First-principles data

hexagonal AlTi2 (space group P63/mmc) was studied in the RPA on formation and cohesion (on PBEsol's orbitals), where its E_coh (RPA) equals 4.29 eV per atom.

orthorhombic Hf3B8 (space group Fmmm) was studied in DFT (r2SCAN), where its atomic volume equals 10.5 Å³ per atom.

Within DFT (r2SCAN), Fe3ZnC (space group R-3m) is found to have a theoretical density of 7.18 g/cm3, an energy above the lowest-energy combination of other phases of 97 meV/atom, an E_coh of 4.53 eV per atom and a Fermi-level density of states of 0.34 per eV per atom.

orthorhombic LuSBr (space group Pmmn) was studied in DFT-PBE, where its E_f equals -1.97 eV per atom.

Within DFT-PBE, triclinic FeNa2TeO6 (space group P-1) is found to have a maximum local magnetic moment of 2.78 Bohr magnetons, a magnetic polarization J of 0.00 T and a magnetic energy difference ΔE = E_other − EFM (lowest-energy other order) of -68 meV per magnetic atom.

monoclinic Ba2GeSe4 (space group P21/m) was studied in r2SCAN+rVV10, where its −ΔE_rxn for O2 uptake equals 4.49 eV per molecule and its first-step O2 uptake by mass equals 2.4 %.

orthorhombic CrNiBaS3 (space group Cmcm) was studied in DFT (r2SCAN), where its theoretical density equals 4.78 g/cm3, its energy above the lowest-energy combination of other phases equals 73 meV/atom, its E_coh equals 4.46 eV per atom and its Fermi-level density of states equals 0.38 per eV per atom.

CaMn3O6 (space group R3) was studied in DFT (r2SCAN), where its E_f equals -2.32 eV per atom.

CsPaTe3 (space group Pm-3m) was studied in DFT (r2SCAN), where its ε_elec from r2SCAN equals 14.07.

2H-strontium nickelate was studied in DFT-PBEsol, where its E_f equals -1.76 eV per atom.

trigonal MnLi2TeO6 (space group P-31c) was studied in r2SCAN+rVV10, where its E_f equals -1.87 eV per atom.

Within DFT (r2SCAN), tetragonal ReOCl3 (rhenium oxide trichloride) (space group P42/mnm) is found to have a theoretical density of 4.62 g/cm3, an energy above the lowest-energy combination of other phases of 18 meV/atom, an E_coh of 3.94 eV per atom and a Fermi-level density of states of 0.37 per eV per atom.

Within an independent-particle absorption spectrum (r2SCAN, shifted to HSE06's gap), tetragonal KRbO (space group P4/nmm) (gap: HSE06, wavelength: 589, thickness: 500) is found to have an Abbe number of 19.3.

Within DFT (r2SCAN), pyrite-type NiSe2 (space group Pa-3) is found to have an atomic volume of 18.2 Å³ per atom. In the lab, it shows a volume of 17.65 Å³/atom (diffraction).

Cu2MgS2 (space group P-3m1) was studied in hybrid DFT (HSE06), where its theoretical band-gap energy equals 2.19 eV.

cubic FeTbH3 (space group Pm-3m) (spin polarisation off) was studied in DFT-PBE (remark: 4f levels left out), where its theoretical band-gap energy equals 0.00 eV.